- rhombohedral Y2CdP2Br2 in R3m: PET-MAD-S 1.6 (machine-learned potential) cell volume per atom 29.4 Å3/atom
- CuAu-ordered AgInSe2, -1.5% biaxial strain in the (110) plane: PBEsol cell volume per atom 27.0 Å3/atom; vs experiment: unstrained AgInSe2 (I-42d): volume 27.27 Å³/atom (diffraction)